At the DFT (LDA) level, ordered Ti0.5Hf0.5C (P4/mmm) shows a heat of formation of -0.97 eV atom⁻¹.
At the HSE06@PBE level, MoSSe (P6_3mc) (under uniaxial strain of -0.8% in the [1-100] direction) shows a theoretical minimum direct band gap of 2.242 eV.
At the DFT-PBE level, Co2PBr (P-6m2) (-1% biaxial strain parallel to (0001)) (remark: without LO-TO splitting) shows a maximum zone-center phonon frequency (no LO-TO splitting) of 412 1/cm.
At the DFT-PBEsol level, GST124 (I-4m2) shows a mean atomic volume of 30.7 Å^3/atom.
According to DFT-PBEsol, CdSbSnBr (Pmmn) (under uniaxial strain of +1.5% in the [010] direction, other dimensions fixed) has a mean density of states in a window of roughly ±0.2 eV centred on EF of 0.280 states/eV per atom, an energy difference ΔE with respect to the unstrained lattice of 0.996 meV/atom and a uniaxial stress σ (positive in tension) of 0.826 GPa.
At the r2SCAN+rVV10 level, ZrTi2SiO8 (P-1) shows a theoretical minimum direct band gap of 1.830 eV.
As measured, unstrained MgF2 (P42/mnm) has a band gap of 12.0 eV. At the HSE06@PBE level, rutile-type magnesium fluoride (-0.8% biaxial strain parallel to (001)) shows a theoretical minimum direct band gap of 9.154 eV.
At the DFT-PBE level, Sc2GaAlO6 (Cm) shows a me* of 1.27 mₑ.
According to DFT-PBE, ordered Cd0.2Zn0.8O (R3m) has a heat of formation of -1.32 eV atom⁻¹.
According to DFT-r2SCAN, a sheet of Bi2GaSbTe6 (remark: doubtful) has a valence band maximum below the vacuum level of 5.29 eV.
At the PBE+D3(BJ) level, copper gallium oxide (P4mm) shows a mean density of states in a window of roughly ±0.2 eV centred on EF of 0.366 states/eV per atom and an average electron speed at the Fermi level of 5.072 10⁵ m/s.
According to SevenNet-0 (machine-learned potential), Ti2NbN3 (P-3m1) (remark: without LO-TO splitting) has a maximum zone-center phonon frequency (no LO-TO splitting) of 583 1/cm.
At the PET-MAD-S 1.6 (machine-learned potential) level, ordered In0.5Ga0.5N (P3m1) (+1.5% biaxial strain parallel to (10-10)) shows a mean atomic volume of 13.7 Å^3/atom.
As measured, unstrained AlTaO4 (C2/m) has a volume of 11.73 Å³/atom (diffraction). According to DFT-PBEsol, aluminum tantalate (C2/c) (+2.25% biaxial strain parallel to (001)) has a mean atomic volume of 9.6 Å^3/atom.
In experiments on unstrained Te (hexagonal (trigonal) tellurium, P3121), the highest zone-centre phonon is 141.1 cm⁻¹ (Raman). At the DFT-PBE level, trigonal tellurium (under uniaxial strain of -0.75% in the [11-20] direction) (remark: without LO-TO splitting) shows a maximum zone-center phonon frequency (no LO-TO splitting) of 126 1/cm.
At the DFT-PBEsol level, MoPt5 (Cm) shows a heat of formation of -0.16 eV atom⁻¹.
As measured, AuCu3 (Pm-3m) has a formation enthalpy of -26.8 kJ/mol, or -0.0694 eV/atom (L12). At the DFT-PBE level, auricupride (AuCu3) shows a heat of formation of -0.05 eV atom⁻¹.
At the DFT-PBEsol level, a two-dimensional (2D) nanosheet of MoSTe shows a reciprocal of the direction-averaged inverse hole effective mass of 5.334 mₑ.
At the DFT-PBEsol level, PtCu3 (C2/m) shows a mean atomic volume of 12.4 Å^3/atom.
According to DFT-PBE, WVO4 (I-4m2) (input structure in space group I-4m2) has a unit cell dimension a of 3.912 Å, a c of 9.566 Å, a mass density of 6.778 g/cm^3, an average nearest-neighbour interatomic distance of 1.966 Å and a shortest interatomic distance involving W of 1.947 Å.
According to DFT-PBE, LaCo8Si5 (I4/mcm) has a heat of formation of -0.51 eV atom⁻¹.
According to SCAN, ordered In0.5Ga0.5AlO3 (R3) has a me* of 0.31 mₑ.
According to DFT-PBE, MgFeO2 (Pmmm) has a unit cell dimension a of 2.971 Å, a b lattice parameter of 3.095 Å, a c of 4.285 Å, a mass density of 4.725 g/cm^3, an average nearest-neighbour interatomic distance of 2.142 Å and a shortest bond length from O to its first coordination sphere of 2.142 Å.
According to DFT-PBEsol, Ti6ZnSn (P-6m2) (+1% biaxial strain in the (11-20) plane) has a theoretical band gap of 0.00 eV.
According to PET-OMAD-S (machine-learned potential), Sn2ZnS2Se (P3m1) has a mean atomic volume of 28.4 Å^3/atom.
At the BLYP level, ordered CuS0.5Se0.5 (P3m1) shows a mean density of states in a window of roughly ±0.4 eV centred on EF of 0.395 states/eV per atom.
According to revPBE, ScGaO3 (R32) has a frequency of the lowest Γ-point optical mode (negative values denote imaginary frequencies) of 157.0 1/cm.
At the DFT-PBE level, Cu2ZnSnS4 (I-4) (+2.25% shear strain between [100] and [001]) shows an average nearest-neighbour interatomic distance of 2.343 Å, a shortest bond length from Sn to its first coordination sphere of 2.464 Å and a longest Sn bond length in the first coordination shell of 2.476 Å.
As measured, Cu (Fm-3m) has a C44 of 75.4 GPa (at room temperature, by averaging published measurements, on single crystals). According to DFT-PBE, face-centered cubic copper has a C44 of 78.28 GPa.
At the PET-OMAD-S (machine-learned potential) level, CuAu-ordered GaP0.5As0.5 (-1% biaxial strain parallel to (100)) shows a mean atomic volume of 21.1 Å^3/atom.
According to DFT-PBEsol, Li7BiO6 (R3) (at the lattice parameters of Li7TaO6) has an average nearest-neighbour interatomic distance of 1.877 Å and an average distance from the Bi site to its 6 nearest neighbors of 2.097 Å.
According to PET-MAD-S 1.6 (machine-learned potential), CsKPtCl3Br3 (R3m) (remark: without LO-TO splitting) has a maximum zone-center phonon frequency (no LO-TO splitting) of 311 1/cm.